- 2H β-gallium selenide: PBE+D3 computed largest E_g near the Fermi energy 0.795 eV, computed E_LUMO − E_HOMO 0.795 eV [experiment: band gap 2.0 eV]
- CrWB8 (No. 12): DFT (PBE) lattice parameter along the a axis 7.474 Å, length of lattice vector b 2.926 Å, length of lattice vector c 7.444 Å
- chalcostibite copper antimony disulfide (No. 62), substitutional Zn impurity at the Cu site, 12.5% Zn: DFT (PBEsol) computed largest E_g near the Fermi energy 0.601 eV, computed E_LUMO − E_HOMO 0.000 eV [experiment: CuSbS2 (Pnma): optical gap 1.4 eV (taken as an indirect edge, at an unstated temperature, by diffuse reflectance, on a powder)]
- Ti3Ag (Imm2): DFT-LDA electronic density of states near the Fermi level (within about 0.4 eV) 1.415 states/eV per atom
- (110) rock salt calcium selenide surface (No. 225), 12.5 Å film: PBE0@PBE ionization potential (IP) 5.39 eV
- InSc2YN4 (No. 119), neutral vacant Y site, 32-atom cell, from the pure elements: DFT (PBE) energy of formation 8.59 eV
- (110) B1 cesium fluoride surface, 6.3 Å film: DFT (PBE) computed band gap 4.17 eV [experiment: bulk CsF (Fm-3m): band gap 10.0 eV]
- Ge4TeS3Se4, two-dimensional structure: DFT (PBE) computed band gap 0.00 eV
- (100) NbVO4 surface (No. 44), 6.0 Å film: DFT (PBEsol) net spin moment 0.33 μB/atom
- (11-20) PbSn2SeTe2 surface (No. 156), 8.8 Å film: DFT (PBE) electron affinity (EA) 3.68 eV
- ordered Hf0.2Zr0.8 (No. 187), neutral Zr-on-Hf antisite defect, 40-atom cell: LAK electronic density of states near the Fermi level (within about 0.4 eV) 0.848 states/eV per atom
- (11-20) AlGaSc2N4 surface (No. 156), 6.6 Å film: DFT (PBEsol) mean distance to the closest neighbouring atom 1.920 Å, geometric slab thickness excluding atomic radii 5.277 Å, shortest interatomic contact 1.810 Å